c-Zr3N4 [I-43d] | r2SCAN+rVV10 | cell length a 6.756 angstrom; vs expt.: a = 6.74 Å (cubic (c-Zr3N4))
rocksalt strontium telluride | r2SCAN meta-GGA | cell length a 6.706 angstrom; vs expt.: a = 6.66 Å (cF8)
alpha-tin monoxide | r2SCANh | cell length a 3.793 angstrom | cell length c 4.960 angstrom; vs expt.: a = 3.81 Å (tP4)
monoclinic NbF5 (niobium pentafluoride) [C2/m] | r2SCAN meta-GGA | cell length a 9.590 angstrom | cell length b 14.437 angstrom | cell length c 5.027 angstrom | β 97.67 °; vs expt.: a = 9.486, b = 14.297, c = 4.989 Å (single crystal, 100 K, single-crystal XRD, on the paper's own axes)
cubic thallium manganese chloride | LAK | cell length a 5.057 angstrom; vs expt.: a = 5.025 Å (G0, cubic perovskite, 297 K)
Ti3GeC2 MAX phase | DFT (PBEsol) | cell length a 3.064 angstrom | cell length c 17.706 angstrom; vs expt.: a = 3.09, c = 17.76 Å
orthorhombic RbSb [P2_12_12_1] | LAK | cell length a 7.312 angstrom | cell length b 7.559 angstrom | cell length c 12.999 angstrom; vs expt.: a = 7.197, b = 7.315, c = 12.815 Å (diffraction, on the paper's own axes)
AuCu3-type YPt3 | rVV10 | cell length a 4.168 angstrom; vs expt.: a = 4.076 Å (diffraction)
monoclinic RbAuCl4 (rubidium tetrachloroaurate) [C2/c] | B3LYP | cell length a 12.930 angstrom | cell length b 6.118 angstrom | cell length c 10.546 angstrom | β 102.35 °; vs expt.: b = 5.902 Å (crystal structure determination, on the paper's own axes)
ferberite (iron tungstate) | PBE+D3 (remark: D3 may have made this false) | cell length a 4.706 angstrom | cell length b 5.722 angstrom | cell length c 4.971 angstrom | β 89.26 °; vs expt.: a = 4.742, b = 5.722, c = 4.971 Å (synchrotron powder XRD, on the paper's own axes)
hcp dysprosium [P6_3/mmc] | RPBE | cell length a 3.676 angstrom | cell length c 5.707 angstrom; vs expt.: a = 3.59, c = 5.65 Å (hcp, 298 K)
rhombohedral LiNO3 (lithium nitrate) [R-3c] | HSE06+D3 | cell length a 4.647 angstrom | cell length c 14.976 angstrom; vs expt.: a = 4.68, c = 15.23 Å (G0_1 type)
triclinic CuSO4·5H2O [P-1] | vdW-DF3-opt2 | cell length a 5.970 angstrom | cell length b 6.007 angstrom | cell length c 10.690 angstrom | angle between the b and c axes 77.70 ° | β 82.37 ° | interaxial angle gamma 73.11 °; vs expt.: a = 5.968, b = 6.096, c = 10.637 Å (single crystal, 100 K, single-crystal X-ray diffraction, on the paper's own axes)
α-manganese molybdate | DFT (PBEsol) | cell length a 10.370 angstrom | cell length b 9.362 angstrom | cell length c 7.088 angstrom | β 107.21 °; vs expt.: a = 10.469, b = 9.516, c = 7.143 Å (single crystal, single-crystal X-ray diffraction, on the paper's own axes)
LiV3O8 [P21/m] | B3LYP | cell length a 6.867 angstrom | cell length b 3.560 angstrom | cell length c 11.893 angstrom | β 104.95 °
tetragonal Mo2N (dimolybdenum nitride) [I4_1/amd] | HSE06 hybrid DFT | cell length a 4.206 angstrom | cell length c 7.953 angstrom; vs expt.: a = 4.21, c = 8.06 Å (tetragonal)